tetragonal ScRuCo₂C [P4/mmm], -1% biaxial strain parallel to (001) | HSE06 (remark: doubtful) | V/N 11.9 Å³ per atom
cubic AuNi₃ [Pm3̄m] | MS-B86bl | V/N 12.2 Å³ per atom
orthorhombic Ca₂CoNiN₂ [Pmmm] | PBEsol | V/N 14.3 Å³ per atom
trigonal BaMgAu₂V₂O₈ [P3̄] | HSE06 | V/N 13.9 Å³ per atom
cubic MgZnSn [F4̄3m] | r2SCAN | V/N 21.6 Å³ per atom
TaWSe3Te [P3m1] | LDA | V/N 21.4 Å³ per atom
tetragonal LiZn₂GaS₄ [I4̄2m] | r2SCAN0 | V/N 19.6 Å³ per atom
α-Ga2O3 [R-3c], +1.5% uniaxial strain along [1-100] | GFN1-xTB (tight binding) | V/N 10.5 Å³ per atom; vs measured: unstrained Ga2O3 (C2/m): volume = 10.44 Å³/atom (273 K, diffraction)
beta-Si3N4 [P63/m] | PET-MAD-S 1.6 (machine-learned potential) | V/N 10.4 Å³ per atom; vs measured: volume = 10.39 Å³/atom (200 K, diffraction)
monoclinic Ca₂CuN₂ [C2/m] | MACE-MPA-0 (machine-learned potential) (remark: doubtful: it relaxed to a cell whose proportions differ from the given one's by over 8%) | V/N 16.3 Å³ per atom
tetragonal Ti₄MoAl [P4/mmm] | PET-MAD-S 1.6 (machine-learned potential) | V/N 16.6 Å³ per atom
rhombohedral BeZnS₂ [R3m] | r2SCAN | V/N 17.0 Å³ per atom